Simulation summary

Within HSE06@PBE, CaAl2Si2-type BaCd₂As₂ is found to have a theoretical smallest valence-to-conduction band gap at the same k-point of 0.932 eV. When it is measured, the band gap is 0.73 eV (powder, photoluminescence).